DFT results

InAl3N4 (P3m1), (11-20) surface, 6.4 Å film
functional: PBEsol
conduction band minimum below the vacuum level: 4.00 eV

monoclinic CoGe (C2/m), (110) surface, 10.6 Å film
functional: SevenNet-l3i5 (machine-learned potential)
surface energy per unit area: 1.26 J/m2

GaB2As3 (Cmc21), (110) surface, 16.1 Å film
functional: HSEsol
theoretical direct gap E<sub>g</sub>,dir: 1.879 eV

zinc-blende aluminum antimonide, (110) slab, 13.1 Å film
functional: revPBE+D3
conduction band minimum below the vacuum level: 4.02 eV
expt.: electron affinity = 3.6 eV (single crystal, (110) face, 300 K)

cubic LuNi<sub>4</sub>Sn (F-43m), neutral V<sub>Sn</sub> defect, 24-atom cell
functional: PBE
density of states within about 0.4 eV of the Fermi energy: 0.936 states/eV per atom

hexagonal manganese(II) telluride, (10-10) slab, 11.0 Å film
functional: PBE
remark: not the ground state
density of states within about 0.2 eV of the Fermi energy: 0.625 states/eV per atom
spin polarisation near the Fermi level: 10.94 %
largest on-site spin moment: 3.877 μB

GaAlAsSb (P3m1)
functional: PBE
a-axis lattice constant: 4.224 Å
lattice constant c: 13.89 Å

orthorhombic copper gallium disulfide (Pmn2<sub>1</sub>), (100) slab, 7.5 Å film
functional: PW91
remark: doubtful: it includes the strain energy of another functional's geometry
surface energy per unit area: 0.35 J/m2

rhombohedral Li<sub>4</sub>Ag<sub>2</sub>PbBi (R3m)
functional: PBEsol
enthalpy of formation: -0.34 eV per atom

monoclinic SnSiSe<sub>4</sub> (P2<sub>1</sub>/c)
functional: PBEsol
mean atomic volume: 23.1 Å^3/atom

Ta4N5 (I4/m)
functional: r2SCAN
mean atomic volume: 11.2 Å^3/atom

tetragonal Hg<sub>3</sub>ZnTe<sub>4</sub> (P-4m2)
functional: PBE
theoretical energy of the lowest unoccupied state relative to the highest occupied state: 0.000 eV

hexagonal LaPt<sub>5</sub> (P6/mmm)
functional: PET-OMat-S (machine-learned potential)
mean atomic volume: 19.0 Å^3/atom
expt.: volume = 18.42 Å³/atom (diffraction)

HfZrN2 (P-6m2)
functional: PBE
a-axis lattice constant: 3.173 Å
lattice constant c: 5.473 Å
ρ: 10.36 g/cm3
average nearest-neighbor distance: 2.281 Å
closest atom–atom distance: 2.276 Å

triclinic Ga<sub>4</sub>Te<sub>5</sub>S (P1)
functional: PBE
harmonic mean of the directional hole effective masses: 0.671 m0
modulus of rigidity (Hill average): 14.51 GPa
modulus of elasticity (Hill average): 35.53 GPa
highest phonon frequency at q = 0 for the cell used in the calculation: 276.8 cm^-1
Ga<sub>2</sub>S<sub>3</sub>–Ga<sub>2</sub>Te<sub>3</sub> mixing energy (Cc endmembers as reference): 21.63 meV atom⁻¹
Hill-averaged Poisson ratio: 0.224

diamond (carbon), (110) slab, 5.0 Å film, hydrogen-capped
functional: PBEsol
E<sub>vac</sub> − E<sub>VBM</sub>: 3.52 eV